Calculated properties

MgGa2Al6 (C2/m); r²SCAN; nearest neighbours (Al–Al): 2.79 Å; nearest neighbours (Ga–Al): 2.81 Å; nearest neighbours (Mg–Ga): 2.84 Å
RbPSeS2 (Immm); r2SCAN+rVV10; distance to the next valence band: 0.00 eV
Mg2AgGa7 (P-4m2); r²SCAN; energy of formation: 0.0 eV per atom
Ba2CaYCo8O14 (P1); r2SCAN+U; largest spin moment within a sphere: 2.77 μB
MgGa2Te4 (R-3m); r2SCAN + spin-orbit coupling; valence spin splitting: 0.00 meV; valence spin splitting coefficient α: 0.00 eV Å; conduction spin splitting: 0.00 meV; conduction spin splitting coefficient α: 0.00 eV Å
Mg2TiZn3 (P4/mmm); r²SCAN; colour CIELAB (L*): 82; colour CIELAB (a*): 1; colour CIELAB (b*): 3; colour CIELAB (C*): 3
Sc5TiC4 (C2/m); r²SCAN; magnetisation: 0.084 T; spin polarisation at Fermi level: -37 %
CaCoTeO6 (Cc); r2SCAN+U; electrons per atom (filled shells, Co 3d): 6.9; band centre from the valence band top (filled shells, Co 3d): -3.29 eV; electrons per atom (filled shells, Te 5s): 0.7; band centre from the valence band top (filled shells, Te 5s): -9.15 eV; electrons per atom (filled shells, Te 5p): 1.2; band centre from the valence band top (filled shells, Te 5p): -5.20 eV
RbLiTeI6 (P312); r2SCAN+rVV10; volume: 43 Å³ per atom
rutile tin dioxide (P42/mnm); r²SCAN; bulk over shear modulus: 2.11; longitudinal sound speed: 7.01 km/s; transverse sound speed: 3.78 km/s; mean sound speed: 4.22 km/s; Debye temperature: 547 K; minimum lattice thermal conductivity: 1.5 W/(m K) [observed: longitudinal speed of sound = 7.05 km/s, transverse speed of sound = 3.84 km/s (rutile), mean speed of sound = 4.184 km/s (polycrystal, ultrasonic), Debye temperature = 554.8 K (rutile, 298 K, from elastic constants, Hill average of measured single-crystal constants)]
Cu2NpBr6 (P21/c); r2SCAN+rVV10; electron density of states mass: 17 m_e; effective density of conduction states at 300 K: 1.8e+21 per cm³; distance to the next conduction band of its spin: 0.00 eV; hole mass: 12 m_e; hole density of states mass: 12 m_e; effective density of valence states at 300 K: 1.1e+21 per cm³
CaZn2GaAl (Imm2); r²SCAN; mean interband ε2 from 800 to 2500 nm: 16
Ag3VS4 (P-43m); r2SCAN+rVV10; bulk over shear modulus: 3.00; longitudinal sound speed: 3.12 km/s; transverse sound speed: 1.50 km/s; mean sound speed: 1.68 km/s; Debye temperature: 169 K; minimum lattice thermal conductivity: 0.39 W/(m K)
Ca2Ag3Al2 (C2/m); r²SCAN; interband ε2 (0.5 eV): 77; interband ε2 (0.75 eV): 56; interband ε2 (1 eV): 43; interband ε2 (1.25 eV): 25; interband ε2 (1.5 eV): 15; interband ε2 (2 eV): 10
MnCo2InC (P4/mmm); r²SCAN; permittivity at 633 nm (ε1): 6.6; permittivity at 633 nm (ε2): 18
RhAl2 (Fd-3m); r²SCAN; energy of formation: -0.8 eV per atom
Rh2AuIn (Fm-3m); r²SCAN; electrons per atom (filled shells, In 5p): 2.1; band centre from the Fermi level (filled shells, In 5p): -3.59 eV
Rb4Cd2PbGe (Amm2); r2SCAN shifted to the HSE06 gap + spin-orbit coupling; refractive index at 589 nm (along a): 4.31; refractive index at 589 nm (along b): 2.45; refractive index at 589 nm (along c): 4.37
La3Pt2Zn9 (Immm); r²SCAN; nearest neighbours (Zn–Zn): 2.58 Å; nearest neighbours (Pt–Zn): 2.60 Å; nearest neighbours (La–Zn): 3.08 Å
CaZn2Ga3 (P6/mmm); r²SCAN; field gradient Vzz (Ca): 0.79 ×10²¹ V/m²; field gradient's asymmetry (Ca): 0.00; quadrupole coupling size (Ca): 0.781 MHz; highest NQR line (Ca): 0.167 MHz; field gradient Vzz (Zn): -3.47 ×10²¹ V/m²; field gradient's asymmetry (Zn): 0.00
VFe2Ir (P4/mmm); r²SCAN; magnetisation: 0.84 T; spin polarisation at Fermi level: -72 %
YPt9In2 (P4/mmm); r²SCAN; unscreened plasma energy of free electrons: 3.90 eV; least unscreened plasma energy over polarisations: 3.34 eV; lowest plasmon: 22.02 eV; sunlight absorbed by an opaque piece: 39 %; daylight through a 10 nm film: 13 %; width of hyperbolic range: 0.00 eV
Ba3Au2Zn2Sb4 (P-3m1), 121Sb Mössbauer spectrum; r2SCAN+rVV10; mean isomer shift against InSb: 1.05 mm/s
EuMg2Bi2 (P-3m1); r2SCAN+rVV10 shifted to the HSE06 gap; refractive index at 589 nm (across c): 3.45; refractive index at 589 nm (along c): 3.65